## WMoSSe3 (space group P3m1), -1.5% biaxial strain in the (0001) plane
PBE+D3(BJ) results
hole mass (harmonic mean over directions): 1.065 m_e
energy relative to the unstrained cell: 6.913 meV/atom
mean in-plane stress, positive in tension: -3.835 GPa

## alpha-Ga2O3 (space group R-3c), -3% biaxial strain in the (0001) plane
DFT-PBEsol results
hole mass (harmonic mean over directions): 1.213 m_e
mean in-plane stress, positive in tension: -15.00 GPa

## Ga2InP3 (space group R3), under 4.5 GPa
revPBE results
hole mass (harmonic mean over directions): 0.233 m_e

## In3P2As (space group Pmn21)
DFT-r2SCAN results
hole mass (harmonic mean over directions): 0.128 m_e
energy relative to the Pmm2 order: -0.619 meV/atom

## Cs4F2ICl (space group P4/mbm)
DFT (LDA) results
hole mass (harmonic mean over directions): 1.010 m_e

## ZnCdMgO3 (space group P3m1)
LDA (VWN) results
remark: doubtful
hole mass (harmonic mean over directions): 1.072 m_e

## Ti2Sc2S7 (space group C2/m)
LDA+U results
hole mass (harmonic mean over directions): 0.508 m_e

## ordered Sc0.8Ga0.2N (space group R-3m)
DFT-r2SCAN results
hole mass (harmonic mean over directions): 0.642 m_e

## MgZn3O4 (space group P3m1)
GLLB-SC results
hole mass (harmonic mean over directions): 0.763 m_e

## wolframite WNiO4, +1.2% [100] uniaxial strain
DFT-PBE results
hole mass (harmonic mean over directions): 2.522 m_e
largest spin moment on one atom: 1.558 μB
energy relative to the unstrained cell: 0.618 meV/atom
uniaxial stress, positive in tension: 1.753 GPa
experimental value: unstrained WNiO4 (P2/c): ordered moment = 2.25 μB (single crystal, for Ni, single-crystal neutron diffraction)

## Ti2YKO6 (space group P4/mmm), under 1.5 GPa
AM05 results
hole mass (harmonic mean over directions): 1.397 m_e

## In2GaAlO6 (space group Cm), +2.25% shear strain between [001] and [010]
DFT-PBEsol results
remark: doubtful
hole mass (harmonic mean over directions): 1.957 m_e

## W3MoS7Te, sheet, +2.4% biaxial strain in its plane
GFN1-xTB (tight binding) results
hole mass (harmonic mean over directions): 1.175 m_e
energy relative to the unstrained cell: 12.48 meV/atom
mean in-plane stress, positive in tension: 2.627 N/m

## Al6P3As2Sb (space group C2)
DFT-PBEsol results
hole mass (harmonic mean over directions): 0.275 m_e

## SnO2 (space group C2/c)
DFT-PBE results
remark: doubtful
hole mass (harmonic mean over directions): 1.535 m_e

## GaAl2PAs2 (space group P3m1), -0.75% uniaxial strain along [0001]
PBEsol+D3 results
hole mass (harmonic mean over directions): 0.204 m_e
energy relative to the unstrained cell: 0.525 meV/atom
uniaxial stress, positive in tension: -1.007 GPa

## BiLi2SbO6 (space group P4/m), cell parameters taken from Li2TaSbO6
DFT-PBE results
remark: doubtful
hole mass (harmonic mean over directions): 1.633 m_e

## LiGe2N3 (space group Cmc21)
SCAN results
hole mass (harmonic mean over directions): 0.827 m_e

## Hf3Ti3N4O6 (space group Cm), +2.4% biaxial strain in the (001) plane, other dimensions held
DFT-r2SCAN results
remark: doubtful
hole mass (harmonic mean over directions): 1.639 m_e
energy relative to the unstrained cell: 20.78 meV/atom

## Sn2HfBa3O9 (space group P4/mmm)
DFT-PBE results
hole mass (harmonic mean over directions): 1.563 m_e

## InScO3 (space group P3m1), -2.4% biaxial strain in the (11-20) plane
DFT-PBEsol results
remark: doubtful
hole mass (harmonic mean over directions): 1.224 m_e

## Ge3Si3N8 (space group Pm)
DFT-PBEsol results
hole mass (harmonic mean over directions): 1.290 m_e

## ZnSiN2 (space group R-3m)
PBE+D3(BJ) results
hole mass (harmonic mean over directions): 0.661 m_e
shear modulus (Hill average): 149.0 GPa
Young's modulus (Hill average): 374.6 GPa
elastic constant C11: 563.1 GPa
elastic constant C12: 123.3 GPa

## ordered Cd0.75Zn0.25Se (space group Cm), (010) biaxial strain, ε = -1%
DFT-PBEsol results
hole mass (harmonic mean over directions): 0.187 m_e
energy relative to the unstrained cell: 1.464 meV/atom
mean in-plane stress, positive in tension: -0.763 GPa